Simulation summary

Formula  Symmetry  Functional  Result  measured
NiZrGe  Pnma, orthorhombic  DFT-r2SCAN  volumetric mass density 7.928 g/cm3; mean nearest-neighbor separation 2.520 Å; a 6.561 Å; b-axis length 3.879 Å; c lattice constant 7.327 Å; mean distance between the zirconium site and the 11 closest atoms 2.884 Å  a = 6.553, b = 3.883, c = 7.36 Å (quoted from experiment, on the paper's own axes)
CuPtSc  I4mm, tetragonal  DFT-r2SCAN  volumetric mass density 10.55 g/cm3; mean nearest-neighbor separation 2.729 Å; a 3.386 Å; c lattice constant 8.335 Å; mean distance between the copper site and the 10 closest atoms 2.775 Å  -
ZnPb2SSe2  Imm2, orthorhombic  DFT-PBEsol  volumetric mass density 7.725 g/cm3; mean nearest-neighbor separation 2.743 Å; a 3.968 Å; b-axis length 5.891 Å; c lattice constant 12.32 Å; mean distance between the zinc site and the 6 closest atoms 2.715 Å  -
CdAlSbO  Cm  DFT-r2SCAN  volumetric mass density 5.109 g/cm3; mean nearest-neighbor separation 2.137 Å; mean O NN distance 1.756 Å  -
ZnSr4S5  I4/mmm, tetragonal  DFT-r2SCAN  volumetric mass density 3.726 g/cm3; mean nearest-neighbor separation 2.777 Å; a 4.213 Å; c lattice constant 28.93 Å; mean distance between the zinc site and the 6 closest atoms 2.839 Å  -
Pb3Si5  Cm, monoclinic  DFT-r2SCAN  volumetric mass density 5.883 g/cm3; mean nearest-neighbor separation 2.475 Å; a 14.06 Å; b-axis length 4.217 Å; c lattice constant 7.352 Å; ∠(a, c) of the conventional cell 99.22 degrees  -
InGa2S2Se  Cm  r2SCAN+D3(BJ)  volumetric mass density 4.436 g/cm3; mean nearest-neighbor separation 2.399 Å; a 17.05 Å; b-axis length 3.710 Å; c lattice constant 9.717 Å; ∠(a, c) of the conventional cell 104.5 degrees  -
Ti4NiAl  I422  DFT-r2SCAN  volumetric mass density 4.838 g/cm3; mean nearest-neighbor separation 2.583 Å; a 6.290 Å; c lattice constant 4.810 Å; mean distance between the titanium site and the 15 closest atoms 3.009 Å  -
InRu2Ta  Fm-3m, cubic  DFT-r2SCAN  volumetric mass density 12.99 g/cm3; mean nearest-neighbor separation 2.744 Å; a 6.338 Å; mean distance between the indium site and the 8 closest atoms 2.744 Å  -
PtCuWV  Pmmm, orthorhombic  DFT-r2SCAN  volumetric mass density 14.81 g/cm3; mean nearest-neighbor separation 2.616 Å; a 3.617 Å; b-axis length 3.780 Å; c lattice constant 4.046 Å; mean distance between the copper site and the 12 closest atoms 2.699 Å  -
TiW2Nb2C5  P3m1, trigonal  DFT-r2SCAN  volumetric mass density 10.07 g/cm3; mean nearest-neighbor separation 2.197 Å; a 2.986 Å; c lattice constant 14.13 Å; mean distance between the titanium site and the 6 closest atoms 2.218 Å  -
Ag3Zr2  I4/mmm, tetragonal  DFT-r2SCAN  volumetric mass density 8.666 g/cm3; mean nearest-neighbor separation 2.913 Å; a 3.490 Å; c lattice constant 15.92 Å; mean distance between the zirconium site and the 14 closest atoms 3.142 Å  -
Zr3Mg5  I4/mmm, tetragonal  DFT-r2SCAN  volumetric mass density 3.704 g/cm3; mean nearest-neighbor separation 3.080 Å; a 4.348 Å; c lattice constant 18.75 Å; average distance from the Zr site to its first coordination shell 3.300 Å  -
Ti2ZrS3Se3  P3m1, trigonal  r2SCAN+D3(BJ)  volumetric mass density 4.418 g/cm3; mean nearest-neighbor separation 2.524 Å; a 3.564 Å; c lattice constant 17.77 Å; mean distance between the titanium site and the 6 closest atoms 2.528 Å  -
SnHf2  I4/mcm, tetragonal  DFT-r2SCAN  volumetric mass density 11.93 g/cm3; mean nearest-neighbor separation 2.872 Å; a 6.886 Å; c lattice constant 5.587 Å; mean distance between the tin site and the 10 closest atoms 2.937 Å  -
Cd4S2SeTe  P4mm  DFT-r2SCAN  volumetric mass density 6.415 g/cm3; mean nearest-neighbor separation 2.687 Å; a 4.003 Å; c lattice constant 11.64 Å; mean distance between the cadmium site and the 6 closest atoms 2.864 Å  -
SnAg4  C2/m, monoclinic  DFT-r2SCAN  volumetric mass density 9.887 g/cm3; mean nearest-neighbor separation 2.909 Å; a 9.262 Å; b-axis length 4.261 Å; c lattice constant 6.536 Å; ∠(a, c) of the conventional cell 134.2 degrees  SnAg4 (Mg type (hP2), P63/mmc): density 10 g/cm³
CuNb3N  Pm-3m, cubic  DFT-r2SCAN  volumetric mass density 8.015 g/cm3; mean nearest-neighbor separation 2.271 Å; a 4.195 Å; mean distance between the copper site and the 12 closest atoms 2.966 Å  -
PtIrSi  P4/nmm  DFT-r2SCAN  volumetric mass density 15.41 g/cm3; mean nearest-neighbor separation 2.309 Å; a 3.856 Å; c lattice constant 6.019 Å; mean distance between the iridium site and the 12 closest atoms 2.716 Å  -
SnTiS4  I-4, tetragonal  DFT-r2SCAN  volumetric mass density 3.038 g/cm3; mean nearest-neighbor separation 2.297 Å; a 5.632 Å; c lattice constant 10.16 Å; mean distance between the titanium site and the 4 closest atoms 2.274 Å  -
Cd4SnSe2Te3  R3m, rhombohedral  DFT-PBEsol  volumetric mass density 7.171 g/cm3; mean nearest-neighbor separation 2.915 Å; a 4.169 Å; c lattice constant 51.18 Å; mean distance between the cadmium site and the 6 closest atoms 2.926 Å  -
Ga2ZnRh6Hf3  Immm, orthorhombic  DFT-r2SCAN  volumetric mass density 12.33 g/cm3; mean nearest-neighbor separation 2.699 Å; a 4.458 Å; b-axis length 6.135 Å; c lattice constant 13.37 Å; avg. distance from Zn to its 8 NNs 2.716 Å  -
AgNaBr6  R-3, rhombohedral  DFT-r2SCAN  volumetric mass density 4.296 g/cm3; mean nearest-neighbor separation 2.634 Å; a 6.403 Å; c lattice constant 19.93 Å; average distance from the Br site to its first coordination shell 2.571 Å  -
Nb2YLaO8  I-4, tetragonal  DFT-HSE06  volumetric mass density 5.678 g/cm3; mean nearest-neighbor separation 1.952 Å; a 5.294 Å; c lattice constant 11.30 Å; mean distance between the yttrium site and the 8 closest atoms 2.392 Å  -
In2Ge2ScGaSe6  C2  DFT-r2SCAN  volumetric mass density 5.494 g/cm3; mean nearest-neighbor separation 2.707 Å; a 7.193 Å; b-axis length 12.26 Å; c lattice constant 6.929 Å; ∠(a, c) of the conventional cell 107.6 degrees  -
tetragonal CuSrO2  -  DFT-r2SCAN  volumetric mass density 5.782 g/cm3; mean nearest-neighbor separation 2.116 Å; a 3.907 Å; c lattice constant 3.447 Å; mean distance between the copper site and the 4 closest atoms 1.953 Å  a = 3.925 Å (synthesised at high pressure and temperature); CuSrO2 (Cmcm): density 5.32 g/cm³ (single crystal, X-ray density)
AlNH2  Cm, monoclinic  rev-vdW-DF2  volumetric mass density 1.788 g/cm3; mean nearest-neighbor separation 1.327 Å; a 5.457 Å; b-axis length 3.150 Å; c lattice constant 4.997 Å; ∠(a, c) of the conventional cell 111.6 degrees  -
Pt4VMnZr2  Cmmm, orthorhombic  DFT-r2SCAN  volumetric mass density 13.46 g/cm3; mean nearest-neighbor separation 2.834 Å; a 5.814 Å; b-axis length 7.844 Å; c lattice constant 5.780 Å; mean distance between the zirconium site and the 12 closest atoms 2.857 Å  -
Ca2SF2  P-3m1, trigonal  DFT-r2SCAN  volumetric mass density 2.875 g/cm3; mean nearest-neighbor separation 2.444 Å; a 3.921 Å; c lattice constant 6.514 Å; mean distance between the calcium site and the 4 closest atoms 2.389 Å  -
Cu2BeGeSeS3  Cm, monoclinic  DFT-r2SCAN  volumetric mass density 4.456 g/cm3; mean nearest-neighbor separation 2.203 Å; a 7.321 Å; b-axis length 7.233 Å; c lattice constant 6.522 Å; ∠(a, c) of the conventional cell 124.1 degrees  -
CaCo2Si2  I4/mmm  DFT-r2SCAN  volumetric mass density 4.814 g/cm3; mean nearest-neighbor separation 2.406 Å; a 3.866 Å; c lattice constant 9.882 Å; mean distance between the cobalt site and the 4 closest atoms 2.248 Å  a = 3.92, c = 9.92 Å
GaRh2Zr  I4/mmm, tetragonal  DFT-r2SCAN  volumetric mass density 9.816 g/cm3; mean nearest-neighbor separation 2.735 Å; a 4.226 Å; c lattice constant 6.949 Å; mean distance between the zirconium site and the 12 closest atoms 2.820 Å  -